Computed values

Calculations on Cs5AgO2Te in P4/mmm, no. 123 with GGA-PBEsol yield an elastic constant C33 of 39.77 GPa, an elastic constant C44 of 5.41 GPa, a Poisson's ratio (Hill average) of 0.328, a longitudinal speed of sound in a polycrystal of 2.569 km/s, a transverse speed of sound in a polycrystal of 1.301 km/s and an elastic Debye temperature of 129.6 K. With GGA-PBEsol, we obtain for MgB2SiO6 in R-3, no. 148 an elastic constant C33 of 242.3 GPa, an elastic constant C44 of 72.01 GPa, a Poisson's ratio (Hill average) of 0.233, a longitudinal speed of sound in a polycrystal of 9.664 km/s, a transverse speed of sound in a polycrystal of 5.705 km/s and an elastic Debye temperature of 932.5 K. With GGA-PBEsol, we obtain for Sr2Au3Ge in R-3m, no. 166 an elastic constant C33 of 109.5 GPa, an elastic constant C44 of 25.93 GPa, a Poisson's ratio (Hill average) of 0.339, a longitudinal speed of sound in a polycrystal of 3.254 km/s, a transverse speed of sound in a polycrystal of 1.606 km/s and an elastic Debye temperature of 191.8 K. With GGA-PBEsol, we obtain for CsRbI2 in P4/mmm, no. 123 an elastic constant C33 of 27.71 GPa, an elastic constant C44 of 5.97 GPa, a Poisson's ratio (Hill average) of 0.259, a longitudinal speed of sound in a polycrystal of 2.280 km/s, a transverse speed of sound in a polycrystal of 1.301 km/s and an elastic Debye temperature of 122.3 K. With GGA-PBEsol, we obtain for Rb2LiOCl in P4/mmm, no. 123 an elastic constant C33 of 78.74 GPa, an elastic constant C44 of 10.56 GPa, a Poisson's ratio (Hill average) of 0.256, a longitudinal speed of sound in a polycrystal of 3.913 km/s, a transverse speed of sound in a polycrystal of 2.242 km/s and an elastic Debye temperature of 259.1 K. Calculations on Ta3NbRh4 in I4/mmm with GGA-PBEsol yield an elastic constant C33 of 426.9 GPa, an elastic constant C44 of 123.0 GPa, a Poisson's ratio (Hill average) of 0.335, a longitudinal speed of sound in a polycrystal of 5.210 km/s, a transverse speed of sound in a polycrystal of 2.594 km/s and an elastic Debye temperature of 348.6 K. With GGA-PBEsol, we obtain for Ti6NbAlC4 in P-6m2, no. 187 an elastic constant C33 of 308.2 GPa, an elastic constant C44 of 44.23 GPa, a Poisson's ratio (Hill average) of 0.306, a longitudinal speed of sound in a polycrystal of 7.428 km/s, a transverse speed of sound in a polycrystal of 3.927 km/s and an elastic Debye temperature of 562.5 K. With GGA-PBEsol, we obtain for AuSnAs in P3m1, no. 156 an elastic constant C33 of 112.8 GPa, an elastic constant C44 of 52.41 GPa, a Poisson's ratio (Hill average) of 0.365, a longitudinal speed of sound in a polycrystal of 3.369 km/s, a transverse speed of sound in a polycrystal of 1.554 km/s and an elastic Debye temperature of 187.7 K. Calculations on TiNbGa6 in P4/mmm with HSE06 yield an elastic constant C33 of 248.8 GPa, an elastic constant C44 of 89.54 GPa, a Poisson's ratio (Hill average) of 0.194, a longitudinal speed of sound in a polycrystal of 5.840 km/s, a transverse speed of sound in a polycrystal of 3.598 km/s and an elastic Debye temperature of 472.9 K. Calculations on Ni2Sn3 in P63/mmc, no. 194 with r²SCAN yield an elastic constant C33 of 183.2 GPa, an elastic constant C44 of 61.75 GPa, a Poisson's ratio (Hill average) of 0.295, a longitudinal speed of sound in a polycrystal of 4.558 km/s, a transverse speed of sound in a polycrystal of 2.457 km/s and an elastic Debye temperature of 307.5 K. With GGA-PBEsol, we obtain for Rb2LiIrI6 in P-3m1, no. 164 an elastic constant C33 of 16.43 GPa, an elastic constant C44 of 0.64 GPa, a highest zone-centre vibration of the computed cell of 239.1 cm⁻¹ and a Poisson's ratio (Hill average) of 0.354. With GGA-PBEsol, we obtain for NaCaScF6 in P3, no. 143 an elastic constant C33 of 129.2 GPa, an elastic constant C44 of 50.55 GPa, a Poisson's ratio (Hill average) of 0.280, a longitudinal speed of sound in a polycrystal of 6.437 km/s, a transverse speed of sound in a polycrystal of 3.561 km/s and an elastic Debye temperature of 529.0 K. Calculations on CaNiBN in P4/nmm, no. 129 with GGA-PBEsol yield an elastic constant C33 of 241.1 GPa, an elastic constant C44 of 75.47 GPa, a Poisson's ratio (Hill average) of 0.264, a longitudinal speed of sound in a polycrystal of 7.391 km/s, a transverse speed of sound in a polycrystal of 4.183 km/s and an elastic Debye temperature of 613.8 K. Calculations on Be2Cd4SeTe5 in P3m1, no. 156 with GGA-PBEsol yield an elastic constant C33 of 93.66 GPa, an elastic constant C44 of 14.51 GPa, a Poisson's ratio (Hill average) of 0.335, a longitudinal speed of sound in a polycrystal of 3.515 km/s, a transverse speed of sound in a polycrystal of 1.751 km/s and an elastic Debye temperature of 190.3 K. Calculations on TiNbCN in R-3m, no. 166 with GGA-PBEsol yield an elastic constant C33 of 523.6 GPa, an elastic constant C44 of 215.9 GPa, a Poisson's ratio (Hill average) of 0.227, a longitudinal speed of sound in a polycrystal of 9.116 km/s, a transverse speed of sound in a polycrystal of 5.418 km/s and an elastic Debye temperature of 823.0 K. In the lab, TiNbCN (alloy, Fm-3m) shows a Poisson's ratio of 0.22 (sound velocity). With GGA-PBEsol, we obtain for Au5Cd in P-62m an elastic constant C33 of 217.6 GPa, an elastic constant C44 of 25.38 GPa, a Drude plasma energy (mean over directions) of 8.181 eV, a Drude plasma energy (in the basal plane) of 7.964 eV, a Drude plasma energy (along c) of 8.599 eV and a resistivity times mean free path, ρλ (mean over directions) of 9.259 10⁻¹⁶ Ω m². Calculations on YIrGa5 in P4/mmm with GGA-PBEsol yield an elastic constant C33 of 175.9 GPa, an elastic constant C44 of 51.64 GPa, a Poisson's ratio (Hill average) of 0.288, a longitudinal speed of sound in a polycrystal of 4.490 km/s, a transverse speed of sound in a polycrystal of 2.450 km/s and an elastic Debye temperature of 311.7 K. With GGA-PBEsol, we obtain for TiSi4C5 in I-4, no. 82 an elastic constant C33 of 321.2 GPa, an elastic constant C44 of 150.4 GPa, a Poisson's ratio (Hill average) of 0.263, a longitudinal speed of sound in a polycrystal of 10.39 km/s, a transverse speed of sound in a polycrystal of 5.894 km/s and an elastic Debye temperature of 881.3 K. With LDA, we obtain for HfRuI6 in P-31m an elastic constant C33 of 50.04 GPa, an elastic constant C44 of 9.74 GPa and a Poisson's ratio (Hill average) of 0.233. Calculations on La3Mg2Ga in P-3m1, no. 164 with r²SCAN yield an elastic constant C33 of 89.89 GPa, an elastic constant C44 of 19.96 GPa, a Poisson's ratio (Hill average) of 0.254, a longitudinal speed of sound in a polycrystal of 3.759 km/s, a transverse speed of sound in a polycrystal of 2.159 km/s and an elastic Debye temperature of 231.0 K. Calculations on LuOs2Al2B in P4/mmm with HSE06 yield an elastic constant C33 of 299.3 GPa, an elastic constant C44 of 65.75 GPa, a Poisson's ratio (Hill average) of 0.251, a longitudinal speed of sound in a polycrystal of 5.359 km/s, a transverse speed of sound in a polycrystal of 3.088 km/s and an elastic Debye temperature of 408.7 K. Calculations on CrRh4CuGa2 in P4/mmm, no. 123 with GGA-PBEsol yield an elastic constant C33 of 267.0 GPa, an elastic constant C44 of 128.9 GPa, a largest spin moment on one atom of 2.335 μB, a Poisson's ratio (Hill average) of 0.341, a longitudinal speed of sound in a polycrystal of 5.579 km/s and a transverse speed of sound in a polycrystal of 2.743 km/s. Calculations on Ba2CaScSb2 in P-4m2, no. 115 with optB88-vdW yield an elastic constant C33 of 33.14 GPa, an elastic constant C44 of 8.03 GPa and a Poisson's ratio (Hill average) of 0.295. Calculations on Zr4AlSiN2 in P-6m2 with GGA-PBEsol yield an elastic constant C33 of 269.1 GPa, an elastic constant C44 of 123.7 GPa, a Poisson's ratio (Hill average) of 0.250, a longitudinal speed of sound in a polycrystal of 7.000 km/s, a transverse speed of sound in a polycrystal of 4.043 km/s and an elastic Debye temperature of 534.9 K. With GGA-PBEsol, we obtain for Cd3HgZn3Te7 in R3m, no. 160 an elastic constant C33 of 79.72 GPa, an elastic constant C44 of 14.94 GPa, a Poisson's ratio (Hill average) of 0.329, a longitudinal speed of sound in a polycrystal of 3.307 km/s, a transverse speed of sound in a polycrystal of 1.669 km/s and an elastic Debye temperature of 176.5 K. Calculations on HfZrNbN3 in P-6m2, no. 187 with GGA-PBEsol yield an elastic constant C33 of 566.5 GPa, an elastic constant C44 of 137.8 GPa, a Poisson's ratio (Hill average) of 0.260, a longitudinal speed of sound in a polycrystal of 7.155 km/s, a transverse speed of sound in a polycrystal of 4.073 km/s and an elastic Debye temperature of 602.8 K. With GGA-PBEsol, we obtain for Hf2TaMo3 in P4mm, no. 99 an elastic constant C33 of 292.7 GPa, an elastic constant C44 of 35.79 GPa, a Drude plasma energy (mean over directions) of 5.510 eV, a Drude plasma energy (in the basal plane) of 6.249 eV, a Drude plasma energy (along c) of 3.602 eV and a resistivity times mean free path, ρλ (mean over directions) of 7.705 10⁻¹⁶ Ω m². Calculations on Ta3TiW4 in P4/mmm, no. 123 with HSE06 yield an elastic constant C33 of 317.6 GPa, an elastic constant C44 of 50.86 GPa, a Poisson's ratio (Hill average) of 0.398, a longitudinal speed of sound in a polycrystal of 4.371 km/s, a transverse speed of sound in a polycrystal of 1.802 km/s and an elastic Debye temperature of 238.3 K. Calculations on MnNi2O6 in P-31m, no. 162 with rVV10 yield an elastic constant C33 of 48.19 GPa, an elastic constant C44 of 9.75 GPa, a highest zone-centre vibration of the computed cell of 584.2 cm⁻¹, a largest spin moment on one atom of 2.464 μB and a Poisson's ratio (Hill average) of 0.260. Calculations on NbNi2Si2 in I4/mmm, no. 139 with GGA-PBEsol yield an elastic constant C33 of 333.1 GPa, an elastic constant C44 of 91.04 GPa, a Poisson's ratio (Hill average) of 0.317, a longitudinal speed of sound in a polycrystal of 6.824 km/s, a transverse speed of sound in a polycrystal of 3.532 km/s and an elastic Debye temperature of 505.1 K. Calculations on Ba2STe in R-3m, no. 166 with r²SCAN yield an elastic constant C33 of 56.90 GPa, an elastic constant C44 of 28.79 GPa, a Poisson's ratio (Hill average) of 0.257, a longitudinal speed of sound in a polycrystal of 3.713 km/s, a transverse speed of sound in a polycrystal of 2.122 km/s and an elastic Debye temperature of 208.5 K. Calculations on BiSO in I4/mmm, no. 139 with GGA-PBEsol yield an elastic constant C33 of 115.6 GPa, an elastic constant C44 of 4.88 GPa and a Poisson's ratio (Hill average) of 0.378.